{"compound": "Sc2InN3", "space_group": "P-3m1", "system": "Pb_In defect, 1 in 6", "method": "PBE", "remark": "doubtful", "net spin moment of the cell [μB]": 0.188, "largest spin moment on one atom [μB]": 0.034}
{"compound": "Rb2ClBr (110)", "space_group": "P4/mmm", "system": "8.7 Å film", "method": "PET-MAD-S 1.6 (machine-learned potential)", "surface energy [J/m²]": 0.20}
{"compound": "TaP2 (100)", "space_group": "C2/m", "system": "15.4 Å film", "method": "LDA", "remark": "doubtful: it includes the strain energy of another functional's geometry", "surface energy [J/m²]": 2.86}
{"compound": "CrSi (001)", "space_group": "P213", "system": "9.1 Å film", "method": "PBE", "remark": "doubtful: it includes the strain energy of another functional's geometry", "surface energy [J/m²]": 2.21}
{"compound": "Mg2CdHg2S2Te3", "space_group": "Cm", "system": "(010) surface, 4.4 Å film", "method": "HSE06", "calculated band gap [eV]": 2.95}
{"compound": "Sc5InY2N8", "space_group": "Pm", "method": "optB88-vdW", "remark": "doubtful: it includes the strain energy of another functional's geometry", "energy of mixing from Sc3YN4 and In3YN4 in the P21/m structure [meV/atom]": 14.34}
{"compound": "Hf2Ga", "space_group": "I4/mcm", "system": "(101) surface, 6.2 Å film", "method": "PBE", "mean distance to the nearest neighbour [Å]": 2.771, "distance between the film's outermost nuclei [Å]": 4.520, "shortest distance between two atoms [Å]": 2.715}
{"compound": "Nb3Sn (111)", "space_group": "Pm-3m", "system": "7.2 Å film", "method": "PBEsol", "work function [eV]": 4.65}
{"compound": "rutile GeO2 (100)", "system": "4.4 Å film", "method": "PBE", "electron affinity [eV]": 6.18}
{"compound": "GaAl3As4", "space_group": "R3m", "method": "PBE+D3", "calculated smallest direct gap [eV]": 1.529, "experimental value": "Ga0.25Al0.75As (alloy, F-43m): smallest direct gap 2.42 eV (300 K, Schottky barrier photoresponse)"}
{"compound": "SiGeC2", "space_group": "P-4m2", "method": "MACE-MPA-0+D3(BJ) (machine-learned potential)", "bulk modulus [GPa]": 196}
{"compound": "PbSi4C5", "space_group": "R3m", "system": "neutral Pb interstitial, 30-atom cell, from the pure elements", "method": "PBE", "formation energy [eV]": 9.23}
{"compound": "Hf2Nb2C2PN", "space_group": "I4/mmm", "method": "PBE", "calculated band gap [eV]": 0.00}
{"compound": "Al2Se3 (010)", "space_group": "Cc", "system": "13.4 Å film", "method": "PBEsol", "electron affinity [eV]": 4.14}
{"compound": "MgLa2TiO6", "space_group": "P21/c", "system": "(010) surface, 11.1 Å film", "method": "revPBE", "ionization potential [eV]": 5.50}
{"compound": "SrMn2P2", "space_group": "P-3m1", "method": "rSCAN", "density of states within about 0.4 eV of the Fermi level [states/eV per atom]": 0.609, "spin polarisation near the Fermi level [%]": -5.05, "largest spin moment on one atom [μB]": 2.551}
{"compound": "Si2CO2", "space_group": "I-4m2", "system": "ultrathin sheet, 3 layers", "method": "revPBE+D3(BJ)", "electron affinity [eV]": 4.34}
{"compound": "Na2Au (101)", "space_group": "I4/mcm", "system": "10.9 Å film", "method": "PET-OMAD-S (machine-learned potential)", "surface energy [J/m²]": 0.41}
{"compound": "PtNiSi (100)", "space_group": "I-4m2", "system": "9.7 Å film", "method": "PBEsol", "density of states within about 0.2 eV of the Fermi level [states/eV per atom]": 0.427}
{"compound": "beta-Ga2O3", "method": "SevenNet-0 (machine-learned potential)", "volume [Å³ per atom]": 11.0, "experimental value": "volume 10.44 Å³/atom (273 K, diffraction)"}
{"compound": "In6P5Sb", "space_group": "Pm", "system": "Hg_In defect (site 6 of 6), 1 in 12", "method": "PBE", "substitution energy [eV]": 1.16}
{"compound": "GeSb2Te4", "space_group": "R-3m", "method": "PBEsol", "volume [Å³ per atom]": 28.8}
{"compound": "CsKS", "space_group": "F-43m", "system": "(110) surface, 8.2 Å film", "method": "r2SCAN", "calculated band gap [eV]": 2.10}
{"compound": "NbBi", "space_group": "I41md", "method": "SevenNet-0 (machine-learned potential)", "volume [Å³ per atom]": 24.1}
{"compound": "Co2B", "space_group": "I4/mcm", "system": "C substituting for B, 1 in 8", "method": "PBE", "density of states within about 0.4 eV of the Fermi level [states/eV per atom]": 1.019, "spin polarisation near the Fermi level [%]": -51.81, "net spin moment of the cell [μB]": 16.85, "largest spin moment on one atom [μB]": 1.136}
{"compound": "CuRh2N2Cl2", "space_group": "R3m", "system": "neutral Cu-on-Rh antisite (site 2 of 2), 28-atom cell, from the pure elements", "method": "PBE", "remark": "doubtful: it includes the strain energy of another functional's geometry", "formation energy [eV]": 0.69}
{"compound": "HfS2", "system": "I substituting for S in a sheet, 1 in 24", "method": "PBEsol", "lattice constant a [Å]": 3.593, "height between the outermost atoms [Å]": 3.442, "mean distance from the doped site to its 3 nearest neighbours [Å]": 2.987, "change in area per atom [%]": 0.153}
{"compound": "TiNbN2", "space_group": "I41/amd", "system": "V_N^× defect, 32-atom cell", "method": "PBEsol", "density of states within about 0.4 eV of the Fermi level [states/eV per atom]": 0.456}
{"compound": "Fe3InC", "space_group": "Pm-3m", "method": "PBEsol", "volume [Å³ per atom]": 11.1}
{"compound": "Ga3Al3As5Sb", "space_group": "P3m1", "system": "neutral Ga-on-Al antisite (site 1 of 3), 36-atom cell, from the pure elements", "method": "PBE+D3(BJ)", "remark": "doubtful: it includes the strain energy of another functional's geometry", "formation energy [eV]": 0.22}
{"compound": "ZnSiN2", "space_group": "P3m1", "system": "C_N defect (next to 1 Si), under +3.6% of biaxial strain in the (0001) plane (on the ordered crystal's own axes), 1 in 18", "method": "PBEsol", "remark": "doubtful: the moment doesn't fit the electron count, so bands are partly filled on this k-mesh", "calculated gap between filled and empty levels [eV]": 0.000}
{"compound": "InGaZnO4", "space_group": "R3m", "method": "r2SCAN", "volume [Å³ per atom]": 11.6}